Formula  Space group  System  Theory  Remark  Result  lab value
CdSiP2  Pna21  (320) surface  r2SCAN+rVV10  may be polar  E_surf 0.92 J m⁻²  -
triclinic Al6Mg9Na8P16Si  P1, No. 1  -  the study of doping limits (r2SCAN, against HSE06's band edges)  -  p-type doping limit above the VBM 0.92 eV; n-type pinning energy below the CBM 0.98 eV; lesser of the p-type doping limit above E_V and the n-type doping limit below E_C 0.92 eV  -
SrAl2ThO6  I-42m  -  r2SCAN meta-GGA  -  heat of formation -3.54 eV/atom  -
monoclinic B2Cu2O5  C2/m, No. 12  (100) surface  r2SCAN+U+rVV10  -  valence band maximum below the vacuum level 7.01 eV  -
NbSe3Br  P-1  -  r2SCAN+rVV10  -  magnetic moment per atom 0.00 Bohr magnetons per atom  -
orthorhombic Ag2Au10Cu21Pd3  Pmmm, No. 47  -  r2SCAN meta-GGA  -  heat of formation -0.06 eV/atom  -
Ca4Ti3O10  P21/c  -  HSE06 hybrid DFT  -  volume per atom 11.6 Å³/atom  -
tetragonal Bi2O2Te  I4/mmm, No. 139  -  r2SCAN+rVV10  -  mass density 9.58 g/cc; E_compound − E_competing phases -32 meV per atom; energy of cohesion 3.68 eV/atom  -
orthorhombic KTe3YZn  Cmcm, No. 63  -  r2SCAN+rVV10  -  modulus of elasticity in shear 11 GPa; E-modulus 28 GPa  -
tetragonal Ni4P4Y  P4/mmm, No. 123  (101) surface, spin-unpolarized  r2SCAN meta-GGA  -  WF 3.90 eV  -
LaRhGe2  Cmcm  (131) surface  r2SCAN meta-GGA  on (131), next to Rh  dissociation barrier of adsorbed H2 (r2SCAN) 0.12 eV; E_TS for H2 dissociation in r2SCAN -0.02 eV  -
orthorhombic Ga3In8N11  Cmc21, No. 36  -  r2SCAN meta-GGA  -  modulus of elasticity in shear 69 GPa; E-modulus 179 GPa  -
tetragonal As2Ti  I4/mcm, No. 140  (112) surface  r2SCAN meta-GGA  -  E_surf 0.98 J m⁻²  -
Ti4N5H  I4  (130) surface  r2SCAN meta-GGA  on (130), N next to Ti, H to N and Ti  dissociation barrier of adsorbed NH3 (r2SCAN) 0.57 eV; E_TS for NH3 dissociation in r2SCAN -0.39 eV  -
TiW7Si13N28  R3  (0001) surface  r2SCAN meta-GGA  -  E_surf 0.04 J m⁻²  -
tetragonal Mg2O4Pb  P4122, No. 91  (211) surface  r2SCAN meta-GGA  may be polar  E_surf 1.41 J m⁻²  -
trigonal AlGaMo  P3212, No. 153  -  r2SCAN+rVV10  -  volume per atom 14.9 Å³/atom  -
orthorhombic AgAl3P2S2  Pmc21, No. 26  -  HSE06 with spin-orbit coupling where it matters, averaged at 300 K, over all directions  -  average effective mass of holes with the HSE06 hybrid functional 1.01 m_e  -
rhombohedral perovskite GeI3Rb  -  -  r2SCAN+rVV10  -  hydrogenic acceptor binding energy 2.5 meV; acceptor Bohr radius 112.0 Å; static dielectric constant for point-charge screening 25.6  -
tetragonal AlCo2Te  I4/mmm, No. 139  (001) surface, slab: large  r2SCAN meta-GGA  -  E_ad of F using r²SCAN 0.92 eV  -
orthorhombic CsS2ScSeZn  Cmc21, No. 36  S-site P  the study of a defect in HSE06 (with r2SCAN's lattice and size correction)  -  HSE06 donor ionization energy 2.44 eV; HSE06 acceptor ionisation energy of the defect, measured from the top of the valence band 0.76 eV; min(E_T − E_V, E_C − E_T) for the deepest defect level in HSE06 0.76 eV  -
monoclinic Hf2O6Zr  P21/c, No. 14  -  HSE06 hybrid DFT  -  calculated band gap E_g 5.39 eV  -
Y6Fe13Sn  I4/mcm  -  r2SCAN meta-GGA  -  volume per atom 18.4 Å³/atom  -
hexagonal S2Ta  P-62c, No. 190  -  vdW-DF-cx  -  magnetic moment per atom 0.00 Bohr magnetons per atom  -
tetragonal InLaSb  P4/nmm, No. 129  spin-unpolarized  r2SCAN+rVV10  -  volume per atom 31.3 Å³/atom  -
monoclinic Ga14Se19  C2, No. 5  -  r2SCAN+rVV10  -  mass density 4.98 g/cc; E_compound − E_competing phases 39 meV per atom; energy of cohesion 3.49 eV/atom  -
monoclinic Au9N16Ti24  Cm, No. 8  -  r2SCAN meta-GGA  -  mass density 8.70 g/cc; E_compound − E_competing phases 34 meV per atom; energy of cohesion 5.92 eV/atom; N(E_F) 0.56 per eV per atom  -
orthorhombic Al8GaNb3  Immm, No. 71  -  DFT (PBEsol)  -  smallest unscreened plasma frequency for any polarisation direction 1.77 eV; max. eigenvalue of the ω_p tensor 1.83 eV; plasma frequency along the a axis 1.82 eV; intraband plasma frequency for b-axis polarisation 1.77 eV; intraband plasma frequency for c-axis polarisation 1.83 eV; rms group velocity of electrons at the Fermi energy 4.02 10⁵ m/s  -
TlGd9O14  R3m  -  r2SCAN meta-GGA  -  heat of formation -3.48 eV/atom  -
rhombohedral Cd2SeTe  R3m, No. 160  -  r2SCAN+rVV10  -  volume per atom 31.4 Å³/atom  -
T2-Al2C2Mg  -  -  HSEsol  -  calculated min. direct gap 3.82 eV; mass density 3.03 g/cc; E_compound − E_competing phases -21 meV per atom  -
cubic Mg4P6Rh7  Im-3m, No. 229  -  r2SCAN meta-GGA  -  volume per atom 14.2 Å³/atom  volume = 14.18 Å³/atom (diffraction)